Simulation summary

r²SCAN gives the Co-Rh-Al compound CoRhAl (space group Pmmm) a net magnetic moment μ of 0.81 Bohr magnetons per atom.

PET-MAD-S 1.6+D3(BJ) (machine-learned potential) predicts that NaCuSe (space group P4/nmm) (remark: without LO-TO splitting) has a highest phonon wavenumber at q = 0 (without LO–TO splitting) of 198 1/cm.

HSE03 gives the barium aluminum titanium oxide BaAl<sub>2</sub>TiO<sub>6</sub> (space group R32) a computed E<sub>g</sub> (direct) of 2.712 eV.

revTPSS predicts that the titanium cobalt nickel silicide TiCoNiSi<sub>3</sub> (space group R3m) ((0001) in-plane biaxial strain of +2%) has an electronic DOS in a window of about ±0.2 eV centered on the Fermi energy of 0.466 states/eV per atom.

r²SCAN gives CrW2CN2 (space group Imm2) (remark: not the ground state; doubtful: it includes the strain energy of another functional's geometry) a formation energy of -0.13 eV per atom.

r²SCAN+rVV10 gives Co5AgNi4 (space group P3m1) an electronic DOS in a window of about ±0.2 eV centered on the Fermi energy of 0.890 states/eV per atom, a spin polarization around the Fermi energy of -70.16 % and a maximum local spin moment of 1.960 μB.

MACE-MPA-0 (machine-learned potential) gives MnGeO4 (space group Cmmm) (remark: not the ground state) a Hill shear modulus of 108.2 GPa and an isotropic Young's modulus in the Voigt–Reuss–Hill (VRH) scheme of 271.0 GPa.

GGA-PBEsol gives the lead cadmium selenide PbCdSe<sub>2</sub> (space group Pmn2<sub>1</sub>) (remark: doubtful: it includes the strain energy of another functional's geometry) a formation energy of -0.37 eV per atom.

GGA-PBE predicts that Zr<sub>3</sub>Si<sub>5</sub>C<sub>8</sub> (space group P-4) (+1.5% (100) biaxial strain, out-of-plane dimension fixed) has a computed band-gap energy of 0.43 eV.

GGA-PBEsol predicts that the scandium gallium aluminum nitride ScGaAl<sub>2</sub>N<sub>4</sub> (space group P-42m) (at 10 GPa) has a V/N of 11.0 A^3/atom.

GGA-PBEsol predicts that the zirconium titanium nickel silicide ZrTi<sub>2</sub>NiSi<sub>4</sub> (space group Pm) has an electronic DOS in a window of about ±0.2 eV centered on the Fermi energy of 0.574 states/eV per atom.

PW91 predicts that Na2FeO3 (space group Cmc21) (+1% biaxial strain in the (001) plane) (remark: doubtful: the gap is so narrow that the bands may be inverted) has a directional harmonic mean hole mass ⟨1/m<sub>h</sub>*⟩⁻¹ of 1.737 m0.

PET-OMAD-S (machine-learned potential) gives orthorhombic AgCuAs2S2 (space group Pmc21, No. 26) a Hill shear modulus of 19.30 GPa and an isotropic Young's modulus in the Voigt–Reuss–Hill (VRH) scheme of 52.65 GPa.

GGA-PBEsol gives GePb<sub>4</sub> (space group R-3m) a softest optical mode frequency at q = 0 (negative if unstable) of 13.38 1/cm.

GGA-PBEsol gives VWN2 (space group Amm2) (-1.5% uniaxial strain along [001]) a lattice constant a of 2.813 Å, a b of 5.487 Å, a unit cell dimension c of 9.535 Å, a crystal density of 11.86 g cm⁻³, an avg. NN distance r<sub>NN</sub> of 2.086 Å and a d<sub>min</sub>(N–first shell) of 2.071 Å.

LDA gives ordered Ge<sub>0.5</sub>Si<sub>0.5</sub>C (space group P3m1) a formation energy of 0.07 eV per atom.

GW (G₀W₀@PBEsol) gives ordered Sn<sub>0.25</sub>Ge<sub>0.75</sub>Se (space group Pm) (under uniaxial strain of +1% in the [100] direction) a computed band-gap energy of 0.90 eV.

LDA predicts that Mg<sub>4</sub>HfSiO<sub>8</sub> (space group F-43m) has an electron effective mass m* of 0.39 m0.

GGA-PBEsol predicts that the lutetium gallium oxide LuGaO<sub>3</sub> (space group P6<sub>3</sub>cm) has an elastic stiffness coefficient c<sub>44</sub> of 107.0 GPa, a ν<sub>H</sub> of 0.300, a speed of sound (longitudinal, polycrystalline) of 5.890 km/s, a polycrystalline shear wave velocity of 3.148 km/s and a Debye temperature from elastic constants of 460.3 K.

MACE-MPA-0 (machine-learned potential) gives the vanadium oxide VO<sub>2</sub> (space group Pnma) (+3.6% shear deformation between [100] and [001]) (remark: doubtful: it relaxed to a cell whose proportions differ from the given one's by over 8%) an E(ε) − E(0) of 1.429 meV atom⁻¹ and a shear stress component of 0.747 GPa.

GGA-PBEsol predicts that zincblende BN (remark: without LO-TO splitting) has a highest phonon wavenumber at q = 0 (without LO–TO splitting) of 1049 1/cm. Experiment gives it a highest zone-centre phonon of 1056 cm⁻¹ (zinc blende (cubic), Raman scattering).

MS2 predicts that a 2D sheet of hafnium sulfide HfS<sub>2</sub> has a CBM depth below vacuum of 5.13 eV.

LDA predicts that Ti<sub>3</sub>Pt<sub>3</sub>Ge<sub>2</sub>Si (space group C222<sub>1</sub>) has a computed band-gap energy of 0.85 eV.

MACE-MPA-0 (machine-learned potential) predicts that the Ti-Mo-Co-Al compound TiMoCo<sub>3</sub>Al<sub>3</sub> (space group R-3m) has a V/N of 13.2 A^3/atom.